Compound, Symmetry, Case, Method, Remark, Result, lab value
D03 GaMn3, -, -, PBEsol, not the ground state, N(E) within ~0.2 eV of E_F 1.381 states/eV per atom; ⟨v_F⟩ 1.521 10⁵ m/s; spin polarization near E_F 28.34 %; max. atomic spin moment m_s 1.177 μ_B, "GaMn3 (I4/mmm): ordered moment 2 μB (powder, for Mn, neutron diffraction)"
CdTiBr6, R-3, -, PBEsol, -, ΔH_f -1.15 eV per atom, -
SnMo2C, No. 187, -, PBEsol, doubtful: two programs disagree under PBEsol, bulk resistivity at room temperature 45.9 uOhm cm, -
CaPb2AsBr2Cl, No. 123, cell parameters taken from Pb2CaSbBr2Cl, LDA, -, N(E) within ~0.2 eV of E_F 0.150 states/eV per atom, -